Calculated properties

Formula & Space group & lab value & Functional & Remark & Calculated VBM–CBM gap [eV] \\
\hline
zinc dihydroxide & P2_12_12_1 & - & DFT (PBE) & - & 3.00 \\
K2LiBi & P6/mmm & - & hybrid DFT (HSE06) & - & 0.60 \\
La3Pt3Bi4 & I-43d & - & r2SCAN+rVV10 & - & 0.00 \\
AgCuS4 & P2_1/c & - & DFT (PBE) & - & 0.00 \\
MnV4O5 & Immm & - & r2SCAN+U & - & 1.78 \\
AgIrTe2 & Fd-3m & - & hybrid DFT (HSE06) & - & 0.00 \\
cubic nickel diphosphide & Pa-3 & NiP2 (C2/c): optical gap 0.73 eV (298 K) & DFT (r2SCAN) & - & 0.00 \\
Rb2Pb2Se3 & I213 & - & hybrid DFT (HSE06) & - & 1.95 \\
KTaMoO6 & R3 & - & DD-r2SCANH with spin-orbit coupling & - & 6.04 \\
CaCuOBr & R-3m & - & DFT (r2SCAN) & - & 2.37 \\
LiCuThSe3 & Cmcm & - & hybrid DFT (HSE06) & - & 2.72 \\
ferric niobate & C2/m & FeNbO4 (phase not stated): optical gap 2.05 eV (indirect, photoelectrolysis quantum efficiency) & r2SCAN+U+rVV10 & - & 2.70 \\
cesium palladium(IV) bromide & P6_3mc & Cs2PdBr6 (Fm-3m): band gap 1.58 eV (single crystal, diffuse reflectance) & HSEsol & - & 2.00 \\
TlGeCl3 & R3m & - & hybrid DFT (HSE06) & - & 4.99 \\
ordered TlBr0.5Cl0.5 & R-3m & - & DD-RSH-CAM with spin-orbit coupling & - & 3.26 \\
CsTeF7 & Cmcm & - & DFT (PBE) & - & 2.85 \\
VCoP & Pnma & - & DFT (PBE) & - & 0.00 \\
Al2Te5 & C2/m & - & hybrid DFT (HSE06) & - & 1.43 \\
KCdAs & P-6m2 & - & hybrid DFT (HSE06) & - & 0.32 \\
K9Mg8Sb7O30 & Cm & - & r2SCAN+rVV10 & - & 2.90 \\
rhombohedral perovskite cesium trichlorogermanate & - & - & r2SCAN+rVV10 & - & 1.98 \\
Li2CuVO4 & Pmn21 & - & DD-r2SCANH with spin-orbit coupling & - & 3.10 \\
HoPd4Au2Pb & I4/mmm & - & vdW-DF3-opt2 & 4f levels left out & 0.00 \\
Be3(SO4)2Cl2 & Fdd2 & - & hybrid DFT (HSE06) & - & 7.95 \\
LiMgTaO4 & Imma & - & DFT (r2SCAN) & - & 3.68 \\
chromium sesquioxide & R-3 & Cr2O3 (R-3c): band gap 3.4 eV & PBE+U & - & 1.57 \\
Li2ZnAl2S5 & P2_1 & - & r2SCANh & - & 4.81 \\
Cs3AsS3 & P2_13 & - & HSEsol & - & 3.34 \\
CuNb2Se4 & Pnnm & - & r2SCAN+rVV10 & - & 0.00 \\
Li2ZnSiO4 & C2221 & - & hybrid DFT (HSE06) & - & 5.88 \\
Li4AgCl5 & I4/m & - & DFT (r2SCAN) & - & 3.58 \\
V2MoO8 & P1 & - & DD-r2SCANH with spin-orbit coupling & - & 4.77 \\